DFT results

PBEsol run on MoRu (Pm-3m, No. 221), lattice parameters set to VRu values (remark: without LO-TO splitting) finished: ω_max(Γ) = 67 cm⁻¹
HSE06 run on Ca5MgS6 (C2/m, No. 12) finished: computed minimum direct band gap = 4.212 eV
optPBE-vdW run on ZnVGe (P4/nmm, No. 129) finished: volume per atom = 15.5 Å³ per atom
r²SCAN+D4 run on Mg3Zn3SSe2Te3 (Pm, No. 6) (remark: doubtful: it includes the strain energy of another functional's geometry) finished: ΔE_mix vs. Pm Zn6SSe2Te3 and Pm Mg6SSe2Te3 = 16.95 meV/atom
RS-DDH run on TiSi2C3 (P3m1), +1% biaxial strain in the (10-10) plane, other dimensions held finished: computed minimum direct band gap = 1.786 eV
AFQMC run on Ba2NF (R-3m, No. 166) finished: atomization energy per atom = 4.269 eV atom⁻¹
SCAN+rVV10 run on CdPbS2 (P4/mmm, No. 123) finished: volume per atom = 23.1 Å³ per atom
PBEsol run on Y2Pd4SnSi3 (Amm2, No. 38), lattice parameters set to Y2Mn4SnSi3 values finished: near-Fermi-level density of states (DOS, window half-width ≈ 0.2 eV) = 0.599 states/eV per atom
TM run on BaTiAs2 (P63/mmc), +2.4% biaxial strain in the (0001) plane finished: near-Fermi-level density of states (DOS, window half-width ≈ 0.2 eV) = 0.295 states/eV per atom, direction-averaged in-plane stress σip (positive for tension) = 2.002 GPa
HSE06+D3 run on C2SbO3 (C2/m, No. 12) finished: maximum phonon frequency at Γ (simulation cell) = 1888 cm⁻¹
rVV10 run on SiSSe (C2/m), at 3 GPa finished: volume per atom = 23.2 Å³ per atom
HSE06 run on TaAgNi2 (I4/mmm) finished: near-Fermi-level density of states (DOS, window half-width ≈ 0.2 eV) = 0.502 states/eV per atom, mean Fermi velocity ⟨vF⟩ = 2.862 10⁵ m/s
HSEsol run on GaAl2P3 (P3m1, No. 156), at a pressure of 1 GPa finished: computed bandgap = 2.13 eV
r2SCAN run on rhombohedral BFO, under biaxial strain of -3% in the (0001) plane, other dimensions fixed finished: lowest zone-centre optic mode frequency (negative when imaginary) = 96.38 cm⁻¹
DD-RSH-CAM run on LiCuGa2Se2S2 (C2, No. 5), +1.2% equibiaxial strain in (010) finished: computed bandgap = 3.10 eV
r²SCAN+rVV10 run on ScRhNi2 (P4/mmm, No. 123), lattice parameters set to ScRhPt2 values finished: near-Fermi-level density of states (DOS, window half-width ≈ 0.2 eV) = 0.735 states/eV per atom, mean Fermi velocity ⟨vF⟩ = 3.337 10⁵ m/s, spin polarization ratio near the Fermi energy = -50.15 %, maximum site-projected spin moment = 0.618 μB
SevenNet-0 (machine-learned potential) run on V2NbFe (Fm-3m) finished: Voigt–Reuss–Hill shear modulus = 33.69 GPa, E_Hill = 95.92 GPa, elastic stiffness constant C11 = 253.8 GPa, elastic stiffness constant C12 = 187.1 GPa, elastic stiffness constant C44 = 33.91 GPa, Poisson's ratio from the Hill-averaged bulk and shear moduli = 0.424
HSE06 run on TiNbAu (P4/nmm, No. 129), uniaxial [100] strain of +2.4% finished: computed bandgap = 0.00 eV
HSE06 run on TiNiCuIn (F-43m, No. 216) finished: computed bandgap = 0.00 eV
HSE06 run on BaMgAsH (P4/nmm, No. 129) finished: computed bandgap = 1.99 eV
r²SCAN+rVV10 run on Ge2MnSe4 (R-3m, No. 166), at a pressure of 1 GPa (remark: without LO-TO splitting) finished: ω_max(Γ) = 262 cm⁻¹
LDA run on NaC2O2 (C2/m) finished: electron effective mass = 2.52 m_e
SG4 run on Ge3Si2C (P3m1, No. 156), +0.8% equibiaxial strain in (11-20) finished: volume per atom = 18.1 Å³ per atom
r²SCAN+rVV10 run on SrNiSiN (P4/nmm, No. 129), lattice parameters set to SrNiGeN values (remark: doubtful) finished: near-Fermi-level density of states (DOS, window half-width ≈ 0.2 eV) = 0.276 states/eV per atom
HSE12s run on SrZn2Ge2 (C2/m, No. 12) finished: computed bandgap = 0.00 eV [measured: SrZn2Ge2 (I4/mmm): band gap 0 eV (metallic, no gap)]
rVV10 run on Sc2Se2Te (R3m, No. 160) finished: electron effective mass = 0.50 m_e
PET-OMat-S+D3(BJ) (machine-learned potential) run on Lu2S2BrI (Pmm2, No. 25) (remark: without LO-TO splitting) finished: ω_max(Γ) = 321 cm⁻¹
r2SCAN run on Ru2AuAl3 (Cmmm, No. 65) finished: near-Fermi-level density of states (DOS, window half-width ≈ 0.2 eV) = 0.189 states/eV per atom, Drude ħω_p (rms average over x, y and z) = 4.199 eV, ρ0λ averaged over transport directions = 22.70 10⁻¹⁶ Ω m²
r2SCAN run on LiCuGa2S4 (I-4, No. 82) finished: maximum phonon frequency at Γ (simulation cell) = 407.2 cm⁻¹
vdW-DF3-opt1 run on Sr2PdGa3 (P-6m2, No. 187) finished: volume per atom = 24.3 Å³ per atom
HSE06 run on aluminium arsenate (I-4, No. 82) finished: volume per atom = 16.8 Å³ per atom [measured: AlAsO4 (P3121): volume 13.63 Å³/atom (293 K, diffraction)]
PBEsol run on Sn4S3Se (P4/mmm, No. 123) finished: E_form = -0.45 eV atom⁻¹